When Mg5ZnSe3Te3 (space group P3m1) is calculated with PET-MAD-S 1.6 (machine-learned potential) (remark: without LO-TO splitting), the highest-frequency Γ mode without LO–TO splitting is 320 cm-1. When VCrP (space group P-31m) is calculated with DFT-PBEsol (remark: without LO-TO splitting), the highest-frequency Γ mode without LO–TO splitting is 491 cm-1. We ran PET-OMat-S (machine-learned potential) on CuNi2VS4 (space group P-42m, tetragonal) (remark: without LO-TO splitting) and found that its highest-frequency Γ mode without LO–TO splitting is 453 cm-1. When In2AgP (space group Cmcm) is calculated with PET-OMAD-S (machine-learned potential) (remark: doubtful: it relaxed to a cell whose proportions differ from the given one's by over 8%; without LO-TO splitting), the highest-frequency Γ mode without LO–TO splitting is 289 cm-1. When COS (space group R3m, rhombohedral) (pressurized to 1 GPa) is calculated with PET-OMat-S+D3(BJ) (machine-learned potential) (remark: without LO-TO splitting), the highest-frequency Γ mode without LO–TO splitting is 2029 cm-1. Experimentally, COS (R3m) has a highest zone-centre phonon of 2004 cm⁻¹ (film, 65 K, infrared transmission at normal incidence). We ran DFT-PBEsol on ordered SnS0.25Se0.5Te0.25 (space group P4/mmm, tetragonal) (remark: without LO-TO splitting) and found that its highest-frequency Γ mode without LO–TO splitting is 169 cm-1. When CdPbAs2 (space group Ama2, orthorhombic) is calculated with MACE-MPA-0 (machine-learned potential) (remark: without LO-TO splitting), the highest-frequency Γ mode without LO–TO splitting is 205 cm-1. We ran MACE-MPA-0 (machine-learned potential) on Y2Si2O7 (space group Fd-3m, cubic) (remark: without LO-TO splitting) and found that its highest-frequency Γ mode without LO–TO splitting is 738 cm-1. We ran MACE-MPA-0 (machine-learned potential) on BaNiCu2 (space group R3m, rhombohedral) (remark: without LO-TO splitting) and found that its highest-frequency Γ mode without LO–TO splitting is 212 cm-1. We ran DFT (LDA) on tetragonal PtS (remark: without LO-TO splitting) and found that its highest-frequency Γ mode without LO–TO splitting is 493 cm-1. We ran PET-OMAD-S (machine-learned potential) on YLuBi (space group P4/nmm) (remark: without LO-TO splitting) and found that its highest-frequency Γ mode without LO–TO splitting is 142 cm-1. When TaNbCo3Ni3 (space group Amm2) is calculated with DFT-PBEsol (remark: without LO-TO splitting), the highest-frequency Γ mode without LO–TO splitting is 293 cm-1. We ran PET-MAD-S 1.6 (machine-learned potential) on MgNa2SnSe4 (space group I-4, tetragonal) (remark: without LO-TO splitting) and found that its highest-frequency Γ mode without LO–TO splitting is 295 cm-1. When Na2LiWO3Br3 (space group R3, rhombohedral) is calculated with PET-OMAD-S (machine-learned potential) (remark: without LO-TO splitting), the highest-frequency Γ mode without LO–TO splitting is 885 cm-1. We ran PET-OMAD-S (machine-learned potential) on Pb3SeTe2 (space group I4/mmm, tetragonal) (remark: without LO-TO splitting) and found that its highest-frequency Γ mode without LO–TO splitting is 112 cm-1. We ran MACE-MPA-0 (machine-learned potential) on Al4SnSb2Se (space group I-42m, tetragonal) (remark: without LO-TO splitting) and found that its highest-frequency Γ mode without LO–TO splitting is 290 cm-1. We ran EAM (force field) on Ti2AgAl3 (space group P6_3/mmc, hexagonal) (remark: doubtful: it relaxed to a cell whose proportions differ from the given one's by over 8%; without LO-TO splitting) and found that its highest-frequency Γ mode without LO–TO splitting is 403 cm-1. We ran HSE06+D3(BJ) on CH6F6N3As (space group R-3m, rhombohedral) (pressurized to 3 GPa) (remark: without LO-TO splitting) and found that its highest-frequency Γ mode without LO–TO splitting is 3750 cm-1. When NaMg5 (space group P6/mmm, hexagonal) is calculated with hybrid DFT (HSE06) (remark: without LO-TO splitting), the highest-frequency Γ mode without LO–TO splitting is 308 cm-1. When Sn2Cd3Hg3Se2Te6 (space group P1) is calculated with MACE-MPA-0 (machine-learned potential) (remark: without LO-TO splitting), the highest-frequency Γ mode without LO–TO splitting is 151 cm-1. We ran PET-OMat-S (machine-learned potential) on YAgAl (space group P-62m, hexagonal) (remark: without LO-TO splitting) and found that its highest-frequency Γ mode without LO–TO splitting is 254 cm-1. We ran PET-OMat-S (machine-learned potential) on CrMn2Ir (space group Fm-3m) (remark: without LO-TO splitting) and found that its highest-frequency Γ mode without LO–TO splitting is 219 cm-1. We ran DFT-PBEsol on Fe3PdPtNi7 (space group Pmmm, orthorhombic) (remark: without LO-TO splitting) and found that its highest-frequency Γ mode without LO–TO splitting is 275 cm-1. We ran PET-OMat-S (machine-learned potential) on ordered In0.25Ga0.375Al0.375N (space group P3m1, trigonal) (remark: without LO-TO splitting) and found that its highest-frequency Γ mode without LO–TO splitting is 752 cm-1. We ran DFT-PBEsol on Mg4Pd3In (space group P4/mmm, tetragonal) (remark: without LO-TO splitting) and found that its highest-frequency Γ mode without LO–TO splitting is 293 cm-1. We ran DFT (r2SCAN) on YPdSi (space group P6_3/mmc, hexagonal) (remark: doubtful: it relaxed to a cell whose proportions differ from the given one's by over 8%; without LO-TO splitting) and found that its highest-frequency Γ mode without LO–TO splitting is 341 cm-1. When Sr5Ba (space group P4/mmm, tetragonal) is calculated with DFT-PBEsol (remark: without LO-TO splitting), the highest-frequency Γ mode without LO–TO splitting is 105 cm-1. We ran PET-MAD-S 1.6 (machine-learned potential) on Ti5Au (space group C2/m, monoclinic) (remark: doubtful: it relaxed to a cell whose proportions differ from the given one's by over 8%; without LO-TO splitting) and found that its highest-frequency Γ mode without LO–TO splitting is 248 cm-1. When Sc2YAlN4 (space group P4mm, tetragonal) is calculated with PET-OMat-S (machine-learned potential) (remark: without LO-TO splitting), the highest-frequency Γ mode without LO–TO splitting is 743 cm-1. When NbPtSSe3 (space group P3m1, trigonal) is calculated with rVV10 (remark: without LO-TO splitting), the highest-frequency Γ mode without LO–TO splitting is 321 cm-1. We ran HSEsol on HfCo4Ge3 (space group I4/mmm, tetragonal) (remark: doubtful: it relaxed to a cell whose proportions differ from the given one's by over 8%; without LO-TO splitting) and found that its highest-frequency Γ mode without LO–TO splitting is 252 cm-1. When C10Br8N2 (space group P21/c) (at 2 GPa) is calculated with MACE-MPA-0+D3(BJ) (machine-learned potential) (remark: without LO-TO splitting), the highest-frequency Γ mode without LO–TO splitting is 2036 cm-1.